First-principles data

When half-Heusler titanium cobalt antimonide is calculated with AM05, the average volume per atom is 16 Å³ per atom.

We ran PET-OMAD-S (machine-learned potential) on Al2BP3 (P3m1, No. 156) and found that its average volume per atom is 17 Å³ per atom.

We ran PBEsol on La3KCs2S6 (C2/m, No. 12) and found that its average volume per atom is 31 Å³ per atom.

We ran PBEsol on ZB indium phosphide and found that its average volume per atom is 25 Å³ per atom. Experimentally, it has a volume of 25.03 Å³/atom (diffraction).